## Hf2CS MAX phase (space group P63/mmc)
DFT-r2SCAN results
computed bandgap: 0.00 eV

## Na2CaHfTe4 (space group P2/m), +1% biaxial strain parallel to (010)
DFT-PBEsol results
energy difference ΔE with respect to the unstrained lattice: 1.134 meV per atom
mean in-plane normal stress in the tension-positive convention: 0.603 GPa

## InAlS3 (space group P6_3/mmc)
DFT-PBEsol results
remark: without LO-TO splitting
maximum zone-center phonon frequency (no LO-TO splitting): 450 cm-1

## YLi2Sn2 (space group P4/nmm)
DFT-PBEsol results
volumetric mass density: 5.361 g cm⁻³
mean distance to the closest neighbouring atom: 2.722 Å
unit-cell parameter a: 4.342 Å
c: 11.18 Å
mean first-shell distance at the Li site: 2.649 Å

## Y3CuAg2Al3 (space group P-62m)
vdW-DF3-opt1 results
computed bandgap: 0.00 eV

## C4H4N8 (space group P2_1/c), at 0.5 gigapascals
r²SCAN+D3(BJ) results
average volume per atom: 9.8 Å³/atom
measured: C4H4N8 (P21/c) at ambient pressure: volume = 10.18 Å³/atom (100 K, diffraction)

## HfTi2Ga4 (space group Immm), at 8 gigapascals
DFT-r2SCAN results
maximum first-shell bond length around hafnium: 3.100 Å
dilatation ΔV/V: -5.543 %

## Pb2SnZnTe4 (space group P4/mmm)
DFT-PBEsol results
average DOS within approximately ±0.2 eV of the Fermi level: 0.229 states/eV per atom